Compound  Space group  System  Functional  Volume [Å³/atom]  observed
GeSe₄Si₃Ti₄  #121  -  GGA-PBEsol  15.9  -
Fe₇MnN₂  #139  -  MACE-MPA-0 (machine-learned potential)  10.7  -
L12 Rh₃V  -  -  GGA-PBEsol  13.2  volume 13.66 Å³/atom (diffraction)
MgZn5O6  C222  -  GGA-PBEsol  11.8  -
YC8  P6/mmm  -  optB86b-vdW  10.4  -
costibite CoSbS  Pmn21  -  TM  16.6  volume 17.15 Å³/atom (diffraction)
B₂NP  #156  under an applied pressure of 16 GPa  r2SCAN meta-GGA  8.2  -
Al₂Fe₇  #164  under an applied pressure of 6 GPa  MEAM (force field)  11.5  -
hcp Au  #194  uniaxially strained by +0.5% along [112̄0]  GGA-PBEsol  17.1  unstrained Au (P63/mmc): volume 17.77 Å³/atom (diffraction)
AgCuInGaTe4  I-4  -  HSE06 hybrid DFT  30.7  -
CdHgS₂  #122  biaxial ε∥ = +1%, (100) plane  Stillinger-Weber (force field)  25.2  -
BiGaO₃  #8  biaxial ε∥ = +2%, (001) plane  MACE-MPA-0 (machine-learned potential)  14.2  -